First-principles data

SnS2 (tin sulfide), 2D sheet, 2L, θ = 180°, S atop S by revPBE+D3 => E_vac − E_VBM 6.65 eV
Heusler FeCo2Ge (Fm-3m, No. 225) by DFT-LDA (remark: doubtful) => density of electronic states g(E) within roughly 0.4 eV on either side of the Fermi level 0.861 states/eV per atom, spin polarisation in the vicinity of the Fermi level -47.88 %
YLaH2O4 (P-1, No. 2), m/n superlattice, m = 2, n = 2 by DFT (PBEsol) => formation energy from the elements -2.69 eV atom⁻¹
CrPCl, 2D sheet, two monolayers stacked with a 180° twist, phosphorus above chlorine by HSE06 hybrid DFT => magnetic moment per atom 0.67 Bohr magnetons per atom
Fe2PdPtNi4 intermetallic (Pmm2, No. 25), m/n superlattice, m = 1, n = 1 by EAM (force field) => Debye characteristic temperature from elastic data 320.4 K
SrCa intermetallic (Pmmn, No. 59), m/n superlattice, m = 2, n = 2 by PET-OMat-S (machine-learned potential) => V/N 48.2 Å³/atom
anatase HfO2 (I41/amd) by DFT-LDA => V/N 13.5 Å³/atom [expt.: HfO2 (P21/c): volume = 11.53 Å³/atom (diffraction)]
ZrWN2 (zirconium tungsten nitride) (P-6m2, No. 187) by DFT (PBEsol) => density of electronic states g(E) within roughly 0.4 eV on either side of the Fermi level 0.192 states/eV per atom
MgCdZn2O4 (magnesium cadmium zinc oxide) (P-4m2, No. 115), m/n superlattice, m = 1, n = 1 by DFT-LDA => bulk elastic modulus 142 GPa
Ni2In-type NiFeGe by DFT (PBE) => formation energy from the elements -0.15 eV atom⁻¹
Y4AlInN6 (yttrium aluminum indium nitride) (Pmmm, No. 47), m/n superlattice, m = 1, n = 1 by SevenNet-l3i5 (machine-learned potential) => formation energy from the elements -1.18 eV atom⁻¹
GeBi2SeTe3, 2D sheet, bilayer, parallel stacking, Se over Te by DFT (PBEsol) (remark: doubtful) => E_vac − EF 3.90 eV
Zn2PBr, 2D sheet, two monolayers stacked with a 180° twist, bromine above phosphorus by revPBE+D3(BJ) (remark: doubtful) => E_vac − E_VBM 4.18 eV
SnZrHfSiO8 (Pmm2, No. 25), m/n superlattice, m = 2, n = 2 by r2SCAN meta-GGA => V/N 12.0 Å³/atom
CuNiInSb (Pm), 1 + 1 superlattice by DFT-LDA => density of electronic states g(E) within roughly 0.4 eV on either side of the Fermi level 0.405 states/eV per atom
MoTe2 (molybdenum telluride), 2D sheet by r2SCAN+rVV10 => lattice constant a 3.543 Å, nearest-neighbor distance averaged over all atoms 2.723 Å, vertical height h between the lowest and highest atoms 3.594 Å
vacancy-ordered double perovskite SnCs2Br6 by MS2 => theoretical bandgap 1.93 eV
RbAuTe (rubidium gold telluride) (Pmma, No. 51) by PET-OMat-S (machine-learned potential) (remark: doubtful: it relaxed to a cell whose proportions differ from the given one's by over 8%) => formation energy from the elements -0.70 eV atom⁻¹
CrSe2, sheet, two layers, parallel, Se over Cr by DFT-LDA => E_vac − EF 5.75 eV
HfTiN2 (hafnium titanium nitride) (C2/m, No. 12) by DFT (PBE) (remark: doubtful: it includes the strain energy of another functional's geometry) => formation energy from the elements -1.72 eV atom⁻¹
MoWO6 (molybdenum tungsten oxide) (Pmm2, No. 25), m/n superlattice, m = 3, n = 3 by DFT (PBE) => formation energy from the elements -2.04 eV atom⁻¹
GeC, 2D sheet, 2L, θ = 180°, C atop C by rev-vdW-DF2 => lattice constant a 3.231 Å, nearest-neighbor distance averaged over all atoms 1.865 Å, vertical height h between the lowest and highest atoms 4.080 Å, vertical separation of the two layer centers 4.074 Å
Pb2CSn (P3m1, No. 156) by PET-OMAD-S (machine-learned potential) => Hill shear modulus 8.22 GPa, polycrystalline Young's modulus (Hill) 23.27 GPa, C11 69.02 GPa, C12 30.47 GPa, C13 33.86 GPa, C33 81.27 GPa
ZnHgSeTe (Pmm2, No. 25) by RPBE (remark: doubtful: it includes the strain energy of another functional's geometry) => formation energy from the elements -0.25 eV atom⁻¹
WS2 (tungsten sulfide), 2D sheet, bilayer, 180° twist, S above a hollow site by DFT (PBE) => E_vac − E_VBM 5.13 eV
InTe (indium telluride), 2D sheet, bilayer, parallel stacking, Te over Te by PBE+D3(BJ) => conduction band minimum below the vacuum level 3.91 eV
C, 2D sheet, two stacked monolayers, same orientation, carbon over hollow sites by rev-vdW-DF2 => bilayer binding energy 0.333 J/m²
AlIn3As2P2 (Amm2, No. 38), m/n superlattice, m = 1, n = 1 by HSE06+D3(BJ)-ATM => theoretical bandgap 1.17 eV
ZnCd3S2TeSe (Pm, No. 6), m/n superlattice, m = 2, n = 2 by PET-MAD-S 1.6 (machine-learned potential) => V/N 26.9 Å³/atom
MoSSe, 2D sheet, two stacked monolayers, same orientation, sulfur over hollow sites by HSE06 hybrid DFT => theoretical bandgap 1.38 eV
Ga3Al3P2As2Sb2 (Pc, No. 7), m/n superlattice, m = 2, n = 2 by PET-MAD-S 1.6 (machine-learned potential) => Hill shear modulus 37.76 GPa, polycrystalline Young's modulus (Hill) 94.58 GPa
CaCl2 (calcium chloride), 2D sheet, bilayer, parallel stacking, Cl over Cl by PBEsol+D3(BJ) => theoretical minimum vertical band gap 5.809 eV